C6H9ClN2 (P-1): calculated and measured properties

Volume: calculated: r2SCAN+rVV10 9.36 Å³/atom | measured: 10.30 Å³/atom (296 K, diffraction)